triclinic Li4WO5 (P-1) | hybrid DFT (HSE06) | computed least direct gap 5.11 eV | computed band gap with spin-orbit coupling 5.02 eV [measured: optical gap 4.12 eV (powder, absorption onset in UV-Vis diffuse reflectance), band gap 4.12 eV (powder, UV-Vis diffuse reflectance)]
monoclinic Hg3Mo2O8 (C2/m) | r²SCAN+D4 | computed band gap 2.56 eV
monoclinic Na2CdZnP2 (P21/m) | a calculation of effective masses (r²SCAN on HSE06's structure, without spin-orbit coupling) | hole mass in the lightest direction 0.25 mₑ | hole mass in the heaviest direction 1.68 mₑ | holes' distance to the next band at their edge 0.10 eV | electrons' least distance to the next band, among the states near their edge 0.22 eV | holes' least distance to the next band, among the states near their edge 0.01 eV | mean mass of the heavier carrier in r2SCAN 0.55 mₑ
tetragonal K7Se (P4/nmm), no spin | DFT (r2SCAN) | volume 62.2 Å³ per atom
α-magnesium silver antimonide | DFT (r2SCAN) | density 6.27 g/cm³ | energy above competing phases 23 meV/atom | cohesive energy 2.64 eV/atom
orthorhombic AgMoO2(AsO4) (Pnma) | DFT (r2SCAN) | density 5.26 g/cm³ | energy above competing phases 5 meV/atom | cohesive energy 4.62 eV/atom
orthorhombic Sr2Ru2Rh3B4 (Fmmm) | r²SCAN with the coupling to phonons | Sommerfeld coefficient γ in r2SCAN 17.21 mJ/(mol K²)
trigonal AgNbCl6 (P312) | r²SCAN+rVV10 | formation energy -1.32 eV per atom
rhombohedral scandium tribromide (ScBr3) (R-3), gap: HSE06 | the Bethe-Salpeter equation (on r²SCAN's bands, from HSE06's gap) | photon energy of the first bright exciton (counted from HSE06's gap) 3.42 eV
tetragonal SnGeTe2 (P4/mmm) | DFT (r2SCAN) | density 6.28 g/cm³ | energy above competing phases 68 meV/atom | cohesive energy 3.02 eV/atom | states at Fermi level 0.02 per eV per atom
LiBS2 (I-42d) | DFT (r2SCAN) | density 2.30 g/cm³ | cohesive energy 4.34 eV/atom
hexagonal YbAuCd (P-62m) | DFT (r2SCAN) | net magnetic moment 0.00 μB per atom
trigonal LiBeSi2P (P3m1) | DFT (r2SCAN) (remark: without LO-TO splitting) | highest zone-center phonon frequency 580 cm⁻¹
rhombohedral ZrGeF6 (R3) | DFT (r2SCAN) | density 3.42 g/cm³ | cohesive energy 5.10 eV/atom
AgNbSeS (R-3m) | r²SCAN+rVV10 | density 6.68 g/cm³ | cohesive energy 4.71 eV/atom | states at Fermi level 0.118 per eV per atom
SbCl3 (Pnma) | hybrid DFT (HSE06) | computed band gap 4.56 eV
orthorhombic Sr3O2(O2) (Imm2) | DFT (r2SCAN) | density 4.67 g/cm³ | energy above competing phases 49 meV/atom
TlICl (P4/nmm) | hybrid DFT (HSE06) | computed band gap 1.92 eV
monoclinic Cd5Te4I2 (Cm) | optB86b-vdW | formation energy -0.39 eV per atom
SrAcPt2Sb2 (P-3m1) | phonons alone in r²SCAN, at 300 K | mean free path of electrons at 300 K in r2SCAN 14.2 nm
KSr3SnSb (Pmc21) | hybrid DFT (HSE06) | computed band gap 0.44 eV
orthorhombic KCuZrSe3 (Cmmm) | hybrid DFT (HSE06) | computed least direct gap 0.93 eV | density 4.77 g/cm³ | energy above competing phases 9 meV/atom [measured: KCuZrSe3 (Cmcm): band gap 0.9 eV (powder, diffuse reflectance)]
VSbO4 (Cc) | r²SCAN+rVV10 | density 4.75 g/cm³ | cohesive energy 5.27 eV/atom [measured: VSbO4 (P42/mnm): density 5980 kg/m³]
La2Zr2O7 (Fd-3m) | DFT (r2SCAN) | density 6.01 g/cm³ | energy above competing phases -57 meV/atom | cohesive energy 7.36 eV/atom [measured: density 6 g/cm³ (pyrochlore, theoretical density from XRD lattice parameter, X-ray diffraction)]